hafnium cobalt germanide HfCo6Ge6 (P6/mmm, #191), -1.2% biaxial strain parallel to (0001); DFT-PBEsol; unit cell dimension a 4.919 Å; length of lattice vector c 7.734 Å; density 9.916 g/cm3; average nearest-neighbor distance 2.427 Å; shortest bond length from Hf to its first coordination sphere 2.627 Å; largest Hf–ligand distance in the first coordination shell 3.125 Å
Co4GeSi3 (R3, #146), at p = 2.5 GPa; DFT-PBE; unit cell dimension a 6.297 Å; length of lattice vector c 7.772 Å; density 7.328 g/cm3; average nearest-neighbor distance 2.325 Å; shortest bond length from Ge to its first coordination sphere 2.363 Å; largest Ge–ligand distance in the first coordination shell 2.776 Å
tantalum titanium silicide TaTi3Si4 (Pmmm, #47), +0.8% biaxial strain parallel to (001); DFT-r2SCAN; unit cell dimension a 3.606 Å; lattice constant b 4.433 Å; length of lattice vector c 7.479 Å; density 6.069 g/cm3; average nearest-neighbor distance 2.592 Å; shortest bond length from Ti to its first coordination sphere 2.576 Å
GdOBr (P4/nmm), -2% biaxial strain in the (001) plane; PBE+D3(BJ); unit cell dimension a 3.814 Å; length of lattice vector c 8.251 Å; density 7.003 g/cm3; average nearest-neighbor distance 2.551 Å; shortest bond length from Br to its first coordination sphere 3.147 Å; largest Br–ligand distance in the first coordination shell 4.232 Å [experiment: unstrained GdOBr (P4/nmm): a = 3.895, c = 8.116 Å]
hafnium nickel silicide Hf3Ni2Si3 (Cmcm, #63), +1.6% biaxial strain parallel to (010); DFT-r2SCAN; unit cell dimension a 3.881 Å; lattice constant b 9.650 Å; length of lattice vector c 13.05 Å; density 10.02 g/cm3; average nearest-neighbor distance 2.459 Å; shortest bond length from Ni to its first coordination sphere 2.274 Å [experiment: Hf3Ni2Si3 (Cmcm): a = 3.831, b = 9.862, c = 13.003 Å (diffraction, on the paper's own axes); unstrained Hf3Ni2Si3 (orthorhombic, Cmcm): density 9.97 g/cm³ (X-ray density, X-ray diffraction)]
hafnium zirconium titanium oxide HfZr2TiO8 (C222, #21), +3.6% biaxial strain parallel to (001); DFT-PBEsol; unit cell dimension a 5.757 Å; lattice constant b 10.76 Å; length of lattice vector c 5.315 Å; density 5.414 g/cm3; average nearest-neighbor distance 2.015 Å; shortest bond length from O to its first coordination sphere 1.964 Å
NiCu3 (R-3m); DFT-PBEsol; unit cell dimension a 2.495 Å; length of lattice vector c 24.58 Å; density 9.373 g/cm3; average nearest-neighbor distance 2.485 Å; shortest bond length from Ni to its first coordination sphere 2.481 Å; largest Ni–ligand distance in the first coordination shell 2.495 Å
Se (P3_121, #152), -1.5% biaxial strain parallel to (0001); PBE+D3(BJ); unit cell dimension a 4.005 Å; length of lattice vector c 5.174 Å; density 5.474 g/cm3; average nearest-neighbor distance 2.449 Å; shortest bond length from Se to its first coordination sphere 2.449 Å; largest Se–ligand distance in the first coordination shell 2.449 Å [experiment: unstrained Se (hexagonal (metallic), P3121): density 4.79 g/cm³; unstrained Se (γ, A8, P3121): a = 4.366, c = 4.954 Å (298 K)]
Cd5HgSe3Te3 (Cm, #8), under uniaxial strain of +0.5% in the [100] direction; DFT-PBEsol; unit cell dimension a 7.755 Å; lattice constant b 13.33 Å; length of lattice vector c 7.729 Å; density 6.107 g/cm3; average nearest-neighbor distance 2.683 Å; shortest bond length from Te to its first coordination sphere 2.775 Å
lithium strontium vanadium oxide Li2SrV2O7 (Cmcm, #63); PBE+U; unit cell dimension a 17.60 Å; lattice constant b 5.400 Å; length of lattice vector c 5.399 Å
indium gallium yttrium nitride In2Ga3YN6 (P3m1, #156); DFT-PBEsol; unit cell dimension a 3.393 Å; length of lattice vector c 16.58 Å; density 6.144 g/cm3; average nearest-neighbor distance 2.003 Å; shortest bond length from Y to its first coordination sphere 2.146 Å; largest Y–ligand distance in the first coordination shell 2.289 Å
TaTiV2O8 (Cm), -3% biaxial strain in the (001) plane; DFT-PBEsol; unit cell dimension a 11.96 Å; lattice constant b 3.675 Å; length of lattice vector c 6.618 Å; density 5.480 g/cm3; average nearest-neighbor distance 1.843 Å; shortest bond length from O to its first coordination sphere 1.711 Å
Ga2B4N5As (P3m1, #156), at p = 1.5 GPa; PBE+D3(BJ); unit cell dimension a 2.576 Å; length of lattice vector c 21.77 Å; density 4.348 g/cm3; average nearest-neighbor distance 1.717 Å; shortest bond length from B to its first coordination sphere 1.488 Å; largest B–ligand distance in the first coordination shell 1.570 Å
KBa4Sb3O (I4/mcm, #140); DFT-PBE; unit cell dimension a 8.926 Å; length of lattice vector c 16.76 Å; density 4.823 g/cm3; average nearest-neighbor distance 2.883 Å [experiment: a = 8.824, c = 16.594 Å]
intermetallic NiAgCu2 (P2, #3), +1.5% biaxial strain parallel to (001); DFT-PBEsol; unit cell dimension a 4.519 Å; lattice constant b 5.360 Å; length of lattice vector c 4.433 Å; density 9.607 g/cm3; average nearest-neighbor distance 2.582 Å; shortest bond length from Cu to its first coordination sphere 2.567 Å
HgB2TiO6 (R-3, #148), -1.5% biaxial strain parallel to (0001); DFT-PBEsol; unit cell dimension a 4.771 Å; length of lattice vector c 15.69 Å; density 5.896 g/cm3; average nearest-neighbor distance 1.532 Å; shortest bond length from B to its first coordination sphere 1.375 Å; largest B–ligand distance in the first coordination shell 1.375 Å
Ge4N4OS (Cm), +1% uniaxial strain along [010]; DFT (LDA); unit cell dimension a 5.689 Å; lattice constant b 9.940 Å; length of lattice vector c 5.067 Å; density 4.574 g/cm3; average nearest-neighbor distance 1.838 Å; shortest bond length from O to its first coordination sphere 1.761 Å
intermetallic MnFePt (Fmm2, #42), under uniaxial strain of -1.5% in the [001] direction; DFT-PBE (remark: doubtful: the cell may not be fully relaxed); unit cell dimension a 3.815 Å; lattice constant b 3.843 Å; density 13.05 g/cm3; average nearest-neighbor distance 2.548 Å; shortest bond length from Fe to its first coordination sphere 2.495 Å; largest Fe–ligand distance in the first coordination shell 2.707 Å
Ge3SiO8 (P2/m, #10), +0.8% biaxial strain parallel to (010); DFT-PBEsol; unit cell dimension a 4.409 Å; lattice constant b 2.831 Å; length of lattice vector c 8.841 Å; density 5.628 g/cm3; average nearest-neighbor distance 1.849 Å; shortest bond length from O to its first coordination sphere 1.819 Å
Cd8SSeTe6 (Pmm2, #25), -1% biaxial strain parallel to (100); DFT-PBE; unit cell dimension a 4.611 Å; lattice constant b 18.12 Å; length of lattice vector c 6.372 Å; density 5.539 g/cm3; average nearest-neighbor distance 2.731 Å; shortest bond length from Se to its first coordination sphere 2.683 Å
CaCNSb (R3m, #160), at p = 1.5 GPa; DFT-PBEsol; unit cell dimension a 4.129 Å; length of lattice vector c 17.44 Å; density 3.635 g/cm3; average nearest-neighbor distance 1.722 Å; shortest bond length from Ca to its first coordination sphere 2.474 Å; largest Ca–ligand distance in the first coordination shell 2.474 Å
barium strontium zirconium oxide BaSrZr2O6 (P4/mmm, #123), at p = 6 GPa; DFT (LDA); unit cell dimension a 4.088 Å; length of lattice vector c 8.174 Å; density 6.119 g/cm3; average nearest-neighbor distance 2.204 Å; shortest bond length from Zr to its first coordination sphere 2.018 Å; largest Zr–ligand distance in the first coordination shell 2.069 Å
intermetallic BaCa2Bi2 (P-3m1, #164); DFT (LDA); unit cell dimension a 5.168 Å; length of lattice vector c 8.234 Å; density 5.540 g/cm3; average nearest-neighbor distance 3.228 Å
hafnium titanium germanide HfTiGe2 (Pmma, #51), +3.6% biaxial strain parallel to (001); DFT-PBEsol; unit cell dimension a 7.821 Å; lattice constant b 3.926 Å; length of lattice vector c 4.460 Å; density 9.011 g/cm3; average nearest-neighbor distance 2.771 Å; shortest bond length from Ge to its first coordination sphere 2.771 Å